Compound & Symmetry & System & Theory & Remark & Result & expt. \\
\hline
Cs2BiPO4 & C2 & - & PBE & - & conduction-band effective mass 0.99 m_0 & - \\
KRbPb2O3 & R-3m & - & MACE-MPA-0 (machine-learned potential) & - & V/N 26.0 Å3/atom & - \\
Ag3Sb & P-6m2 & under biaxial strain of +1% in the (0001) plane & AM05 & doubtful & mean density of states in a window of roughly ±0.2 eV centred on EF 0.354 states/eV per atom; average Fermi velocity 9.566 10⁵ m/s & - \\
hcp Al & P63/mmc & - & r2SCAN & - & min. optical phonon freq. at Γ (imag. as negative) 157.0 cm-1 & - \\
Ge3Si & Cm & - & LDA & doubtful: it includes the strain energy of another functional's geometry & E_form 0.03 eV atom⁻¹ & - \\
Nd2O2S & P-3m1 & - & PBEsol & - & V/N 17.2 Å3/atom & volume 18.31 Å³/atom (diffraction) \\
WV3SeTe7 & Pm & - & optB88-vdW & - & E_form -0.30 eV atom⁻¹ & - \\
MgZnSe2 & P4/mmm & strained +2.25% in shear between [110] and [001] & PET-OMAD-S (machine-learned potential) & - & E(ε) − E(0) 1.115 meV per atom; shearing stress (τ) 0.811 GPa & - \\
CSi3 & R3m & under biaxial strain of +1.2% in the (0001) plane & MEAM (force field) & - & E(ε) − E(0) 3.272 meV per atom; mean in-plane stress σ∥ (positive = tensile) 2.815 GPa & - \\
Sn4GeSeTe4 & R3m & under biaxial strain of -1.2% in the (0001) plane & PET-OMAD-S (machine-learned potential) & - & V/N 28.7 Å3/atom & - \\
MnSe & F-43m & AFM, alternating (001) planes & PBE & - & maximum local spin moment 3.760 μ_B & - \\
SiGe & P3m1 & - & PBEsol & - & second-order elastic constant C33 182.8 GPa; second-order elastic constant C44 46.92 GPa & - \\